DFT results

PET-OMat-S (machine-learned potential) predicts that Heusler SnMnNi$_{2}$ [Fm$\bar{3}$m, cubic] has an atomic volume of 13.8 Å³ per atom. When it is measured, the volume is 13.85 Å³/atom (diffraction).